First-principles data

## In4AlP4Sb (R3m)
GFN1-xTB (tight binding) results
cell volume per atom: 26.4 A^3/atom

## Ag2GeS3 (#36), biaxially strained by +1.6% in the (100) plane
SevenNet-l3i5 (machine-learned potential) results
cell volume per atom: 23.2 A^3/atom
lab value: unstrained Ag2GeS3 (Cmc21): volume = 22.06 Å³/atom (diffraction)